First-principles data

We ran DFT-r2SCAN on ordered Sn0.25Ge0.75Se in R-3m, No. 166 and found that its volume is 23.4 Å³/atom.

We ran DFT-HSE06 on SrBiFeNbO6 in R3, No. 146 and found that its volume is 13.3 Å³/atom.

We ran MACE-MPA-0 (machine-learned potential) on La4Bi3Te in P2/c, No. 13 ((100) in-plane biaxial strain of +1%) and found that its volume is 36.8 Å³/atom.

We ran DFT-PBEsol on MnIrCoSn in F-43m, No. 216 (ε_[110] = +1%, uniaxial) and found that its volume is 14.3 Å³/atom.

We ran DFT-r2SCAN on Na3Ba3As2Bi in P-62m (at 3 GPa) and found that its volume is 29.6 Å³/atom.

When Al2Cu in P-3m1 is calculated with DFT-PBEsol, the volume is 14.4 Å³/atom. As measured, Al2Cu (I4/mcm) has a volume of 14.96 Å³/atom (diffraction).

We ran vdW-DF3-opt1 on HfWMn4 in P-3m1 and found that its volume is 12.8 Å³/atom.

When YPd2Al in P63/mmc (+2% biaxial strain in the (0001) plane) is calculated with DFT-PBEsol, the volume is 18.7 Å³/atom.

When InSbSeTe2 in R-3m, No. 166 (R-3m atomic arrangement with 33% mixed pairs) is calculated with r²SCAN+D3(BJ), the volume is 30.3 Å³/atom.

We ran r²SCAN+rVV10 on ordered Sn1.5Ge1.5Cl8 in P1, No. 1 (ε_[100] = +3%, uniaxial) and found that its volume is 26.5 Å³/atom.

We ran HISS on Fe8Co4SiGe3 in P-43m, No. 215 (remark: doubtful: the cell isn't fully relaxed) and found that its volume is 12.3 Å³/atom.

When NaNbO3 in Pm-3m is calculated with PET-OMat-S (machine-learned potential), the volume is 12.9 Å³/atom. Measurements on NaNbO3 (Pm-3m) find a volume of 12.24 Å³/atom (diffraction).